Computed values

## Ba<sub>2</sub>OSnSr [P4/mmm, #123]
vdW-DF-cx results
theoretical VBM–CBM gap: 0.00 eV

## Pd4AuGaP [P4/mmm]
DFT-HSE06 results
theoretical VBM–CBM gap: 0.00 eV

## BaPt4Cd [F-43m], on the lattice of BaPt4In
LDA (VWN) results
theoretical VBM–CBM gap: 0.00 eV

## In<sub>2</sub>NbTi<sub>3</sub> [P4/mmm, #123], at 10 GPa
DFT-PBEsol results
theoretical VBM–CBM gap: 0.00 eV

## O<sub>2</sub>Ti<sub>3</sub>VZr<sub>2</sub> [Imm2, #44], -3.6% uniaxial deformation along [010], cell otherwise fixed
r²SCAN+D3(BJ)+SOC results
theoretical VBM–CBM gap: 0.00 eV

## Cd<sub>3</sub>Mg<sub>2</sub>Se<sub>6</sub>Zn [C222, #21]
DD-RSH-CAM results
theoretical VBM–CBM gap: 2.85 eV

## Ba2CuO2F2 [I4/mmm], +5.4% shear strain between [110] and [001]
WC results
theoretical VBM–CBM gap: 0.00 eV

## Ti3N [Cmmm]
DFT-HSE06 results
theoretical VBM–CBM gap: 0.00 eV

## Al<sub>2</sub>MgSe<sub>4</sub> [P-42m, #111]
DFT-HSE06 results
theoretical VBM–CBM gap: 3.07 eV

## magnesium metastannate (MgSnO<sub>3</sub>) [Imma, #74]
M06-HF results
theoretical VBM–CBM gap: 11.22 eV
experiment: MgSnO3 (phase not stated): optical gap 3.38 eV (film, direct allowed, spray-deposited from 1:1 Mg:Sn solution, annealed at 500 C, Tauc plot)

## Mg2Zn5Se7 [R3m], on the lattice of Mg2Zn5S7
CAM-B3LYP results
theoretical VBM–CBM gap: 5.90 eV

## HfMg<sub>2</sub>N<sub>4</sub>Zr [P2/m, #10]
DFT-PBEsol results
theoretical VBM–CBM gap: 1.03 eV

## Li<sub>2</sub>MgSe<sub>4</sub>Si [I-42m, #121]
DFT (LDA) results
theoretical VBM–CBM gap: 2.10 eV

## Cd<sub>3</sub>Se<sub>2</sub>Sn<sub>2</sub>Te<sub>3</sub> [R3m, #160]
DFT-PBEsol results
theoretical VBM–CBM gap: 0.00 eV

## Br<sub>2</sub>Cl<sub>2</sub>Cs<sub>2</sub>F<sub>2</sub>Se [Fmmm, #69]
DFT-r2SCAN results
theoretical VBM–CBM gap: 2.39 eV

## Mg5PdSn [P4/mmm]
DFT-HSE06 results
theoretical VBM–CBM gap: 0.00 eV

## CMo<sub>2</sub>Si<sub>2</sub>Y [P4/mmm, #123]
DFT-PBEsol results
theoretical VBM–CBM gap: 0.00 eV

## HfTa<sub>2</sub>W<sub>3</sub> [P-3m1, #164], constrained to the TiTa<sub>2</sub>W<sub>3</sub> lattice
DFT-PBEsol results
theoretical VBM–CBM gap: 0.00 eV

## Ca<sub>3</sub>Hf<sub>3</sub>P<sub>4</sub>Sb<sub>2</sub> [P-1, #2]
DFT-HSE06 results
theoretical VBM–CBM gap: 0.00 eV

## GaIn<sub>3</sub>Sc<sub>4</sub>Sr<sub>4</sub> [I4mm, #107], uniaxial [110] strain of +1%
DFT (LDA) results
theoretical VBM–CBM gap: 0.00 eV

## AsAu<sub>5</sub>Mg [P4/mmm, #123], constrained to the MgPt<sub>5</sub>As lattice
DFT (LDA) results
theoretical VBM–CBM gap: 0.00 eV

## Ag<sub>2</sub>AuS<sub>4</sub>TiTl [P-42m, #111]
DFT-HSE06 results
theoretical VBM–CBM gap: 2.14 eV

## Ge<sub>2</sub>O<sub>3</sub> [P2<sub>1</sub>/c, #14]
DFT-HSE06 results
theoretical VBM–CBM gap: 2.97 eV

## Cu2SiS3 [Cmc21], -2% biaxial strain in the (001) plane
PBE0-1/3 results
theoretical VBM–CBM gap: 3.73 eV
experiment: unstrained Cu2SiS3 (Cc): band gap 2.56 eV (powder)

## AuBeO<sub>4</sub>V [I-4, #82]
DFT-HSE06 results
theoretical VBM–CBM gap: 2.36 eV

## V6CN2 [P312]
DFT-HSE06 results
theoretical VBM–CBM gap: 0.00 eV

## YSnAs2 [P4/mmm]
DFT-HSE06 results
theoretical VBM–CBM gap: 0.00 eV

## FNa<sub>3</sub>Te [Pm-3m, #221], (001) plane strained biaxially by -0.8%
DFT-HSE06 results
theoretical VBM–CBM gap: 3.17 eV

## Ba<sub>2</sub>LaO<sub>6</sub>Ta [C2/m, #12], (001) plane strained biaxially by -3%
GW (G₀W₀@HSE06) results
theoretical VBM–CBM gap: 5.33 eV

## Ag<sub>2</sub>AlGaSe<sub>4</sub> [I-42m, #121]
DFT-HSE06 results
theoretical VBM–CBM gap: 1.31 eV

## CaLaNS [R3m, #160]
r²SCANh results
theoretical VBM–CBM gap: 2.90 eV

## SrCaYAgSe4 [P2/m], +1.6% biaxial strain in the (001) plane
DFT-r2SCAN results
theoretical VBM–CBM gap: 1.37 eV